{"formula": "ordered Mg0.5Zn0.5O", "sg": "#166", "case": "-1% uniaxial strain along [0001]", "xc": "HSE06@PBE", "computed smallest valence-to-conduction band gap at the same k-point [eV]": 4.920, "expt.": "Mg0.5Zn0.5O (alloy, P63mc): band gap 4.5 eV (film)"}
{"formula": "SbTaP2I2", "sg": "#187", "case": "on the lattice of SbTaAs2I2", "xc": "PBE+D3(BJ)", "⟨d_NN⟩ [Å]": 2.780, "⟨d_NN⟩ (P site, 4-fold coordination) [Å]": 2.461}
{"formula": "BaSnO2", "case": "2D form, on the lattice of PbSnO2", "xc": "PBEsol", "computed bandgap [eV]": 1.08}
{"formula": "Li7NbO6", "sg": "#146", "xc": "PBEsol", "elastic stiffness coefficient c33 [GPa]": 178.1, "elastic stiffness coefficient c44 [GPa]": 75.87, "Poisson's ratio (Hill)": 0.250, "polycrystalline P-wave velocity [km s⁻¹]": 7.555, "S-wave velocity of the polycrystalline material [km s⁻¹]": 4.361, "Θ_D (elastic) [K]": 689.6}
{"formula": "Y2BiO2", "sg": "I4/mmm", "case": "+1.5% biaxial strain in the (001) plane", "xc": "PBEsol", "cell length a [Å]": 3.894, "lattice parameter c [Å]": 13.22, "density [g/cc]": 6.938, "⟨d_NN⟩ [Å]": 2.486, "shortest Y nearest-neighbour distance [Å]": 2.221, "longest Y bond length in the first coordination shell [Å]": 2.221, "expt.": "unstrained Y2BiO2 (ThCr2Si2 type, I4/mmm): a = 3.874, c = 13.262 Å (polycrystal, post-oxidized with Y2O3, excess O incorporated, powder XRD Rietveld)"}
{"formula": "NaMgHBr2", "sg": "#47", "case": "at 1 GPa", "xc": "GW (G0W0 from PBE)", "computed bandgap [eV]": 5.75}
{"formula": "ordered Hf0.5Zr0.5Si0.5Ge0.5Te4", "case": "2D form", "xc": "PBE", "⟨d_NN⟩ [Å]": 2.731, "geometric thickness (center to center of the outermost atoms) [Å]": 7.415, "cell length a [Å]": 4.007, "b-axis lattice constant [Å]": 11.03, "⟨d_NN⟩ (Zr site, 8-fold coordination) [Å]": 2.977}
{"formula": "LuNiGe3", "sg": "#65", "xc": "PBE", "heat of formation [eV atom⁻¹]": -0.51}
{"formula": "ordered Cd0.5Zn0.5Se", "sg": "#156", "xc": "PBEsol", "remark": "doubtful", "average high-frequency dielectric constant": 8.007, "long-wavelength index of refraction (isotropic average)": 2.830}
{"formula": "Ba2TaIrO6", "sg": "#123", "xc": "MACE-MPA-0 (machine-learned potential)", "heat of formation [eV atom⁻¹]": -2.44}
{"formula": "Mn2AlAs", "sg": "#4", "xc": "PBE", "mean atomic volume [Å^3/atom]": 13.4}
{"formula": "AuGaSeTe", "sg": "#160", "xc": "PBE+D3(BJ)", "heat of formation [eV atom⁻¹]": -0.08}